First-principles data

AgCuAl(11-20) surface (space group #156) (film thickness 7.0 Å) was studied in revPBE+D3(BJ), where its E_vac − E_F equals 4.15 eV.
Within DFT (PBEsol), D019 NbCo3 is found to have an average DOS within approximately ±0.2 eV of the Fermi level of 0.999 states/eV per atom.
Hf2Ta3C5 (space group #139) was studied in MACE-MPA-0 (machine-learned potential), where its lowest optical phonon frequency at Γ (imaginary shown as negative) equals 94.92 cm^-1.
L12 ScPt3 was studied in r2SCAN meta-GGA, where its average DOS within approximately ±0.2 eV of the Fermi level equals 0.681 states/eV per atom and its avg. Fermi velocity v_F equals 4.006 10⁵ m/s.
CoCuTe4(001) surface (space group #14) (film thickness 9.5 Å) was studied in DFT (PBEsol), where its E_vac − E_F equals 4.62 eV.
CuAl7(110) surface (space group #47) (film thickness 11.4 Å) was studied in DFT (PBEsol), where its E_vac − E_F equals 4.14 eV.
Rh2CoNiTi2Al2 (space group #65) was studied in r²SCAN+rVV10 (remark: doubtful: it includes the strain energy of another functional's geometry), where its formation enthalpy equals -0.74 eV per atom.
A neutral Sn self-interstitial (Sn_{i}) in wurtzite tin carbide (C-rich environment, 36 atoms per supercell) was studied in r2SCAN meta-GGA (remark: doubtful: it includes the strain energy of another functional's geometry), where its formation energy E_f equals 7.61 eV.
Within DFT (PBE), Cd2SeTe(11-20) surface (space group #160) (film thickness 6.7 Å) (remark: doubtful: it includes the strain energy of another functional's geometry) is found to have a surface energy σ of 0.23 J/m2.
Within DFT (PBE), a neutral missing vanadium atom (Va_{V}) (5-fold site) in vanadium pentoxide (V2O5) (space group #62) (calculated in a cell of 28 atoms) (remark: doubtful) is found to have a maximum spin magnetic moment on a single atom of 0.921 μB.
chalcopyrite copper aluminum disulfide was studied in DFT (PBE), where its a equals 5.334 Å and its cell parameter along the c axis equals 10.55 Å. Measurements on it find a = 5.323, c = 10.44 Å (chalcopyrite, 298 K).
yttrium chloride (YCl3) (space group #12) was studied in vdW-DF-cx (remark: doubtful), where its harmonic mean of the directional hole effective masses equals 1.764 m0.
dhcp palladium was studied in MEAM (force field), where its average volume per atom equals 14.7 Å³/atom. Experimentally, Pd (Fm-3m) has a volume of 14.75 Å³/atom (diffraction).
Within DFT (PBEsol), FeCoSi4(11-20) surface (space group #166) (film thickness 5.7 Å) (remark: doubtful) is found to have an E_vac − E_F of 4.89 eV.
A neutral missing S atom (v_{S}) in PbSnSSe (space group #160) (28-site supercell, all Δμ = 0 relative to the elemental phases) was studied in DFT (PBE) (remark: doubtful), where its formation energy E_f equals 1.74 eV.
A two-dimensional crystal of Sn2S3Se (space group #8) (2-layer stack) was studied in PBE+D3(BJ), where its harmonic mean of the directional hole effective masses equals 0.453 m0.
Si2GeSn(11-20) surface (space group #156) (slab thickness 8.2 Å, H-passivated) was studied in DFT (PBE), where its electron affinity χ equals 3.37 eV.
Within DFT (PBEsol), InGa5N6 (space group #8) is found to have an average volume per atom of 12.0 Å³/atom.
SrMgSe2 (space group #123) was studied in GLLB-SC, where its effective mass of electrons equals 0.20 m0.
Within DFT (PBEsol), the (001) surface of NaBH4 (space group P42/nmc) (11.6 Å film) is found to have a theoretical energy band gap of 5.79 eV.
Within DFT (PBE), pyrite-type PtBi2 (space group Pa-3) is found to have an average DOS within approximately ±0.4 eV of the Fermi level of 0.406 states/eV per atom.
A sheet of ZrNCl (space group R-3m) (2 layers) was studied in DFT-LDA, where its harmonic mean of the directional hole effective masses equals 1.332 m0.
Within PBE+D3(BJ), Se on the Br site (Se_{Br}) in CuBrI (space group #115) (site fraction 1/8) is found to have an average DOS within approximately ±0.4 eV of the Fermi level of 0.951 states/eV per atom.
δ-hafnium nitride(110) surface (film thickness 4.8 Å) was studied in DFT (PBEsol), where its surface energy σ equals 3.13 J/m2.
Within PET-OMat-S (machine-learned potential), a neutral missing As atom (v_{As}) (next to 1 Al and 3 In) in In3GaAlAs5 (space group #8) (30-site supercell, all Δμ = 0 relative to the elemental phases) is found to have a formation energy E_f of 2.20 eV.
C on the B site (C_{B}) in FeCoB (space group #46) (25% C substitution) was studied in DFT (PBEsol), where its average DOS within approximately ±0.4 eV of the Fermi level equals 0.847 states/eV per atom, its spin polarisation in the vicinity of the Fermi level equals -33.47 %, its total spin magnetic moment of the cell equals 11.27 μB and its maximum spin magnetic moment on a single atom equals 1.835 μB.
Within PBE0@PBE, CdZnTe2(11-20) surface (space group #156) (film thickness 6.6 Å) is found to have a theoretical energy band gap of 3.37 eV.
The (110) surface of HfSiTe4 (space group Cmc21) (3.8 Å film) was studied in DFT (PBE), where its electron affinity χ equals 3.67 eV.
A sheet of MoSeTe (space group P63mc) (3 layers) was studied in PBE+D3(BJ) (remark: doubtful), where its electron affinity χ equals 3.43 eV.
Within DFT (PBEsol), MnCoNi2 (space group #216) (remark: doubtful) is found to have an average DOS within approximately ±0.2 eV of the Fermi level of 1.474 states/eV per atom.
Within HSE06@PBE, a neutral Si vacancy (site 1 of 3) in SiO2 (space group C2) (24-atom cell) is found to have a theoretical largest energy gap near the Fermi level of 3.886 eV, a theoretical E_gap (HOMO-LUMO) of 1.584 eV, a total spin magnetic moment of the cell of 2 μB and a maximum spin magnetic moment on a single atom of 0.448 μB. Experimentally, undoped SiO2 (amorphous, fused silica) has a band gap of 9.0 eV (298 K).
A (100) slab of vanadium dioxide (VO2) (t ≈ 9 Å, outermost O atoms replaced with S) was studied in PBE+U, where its E_vac − E_F equals 6.12 eV.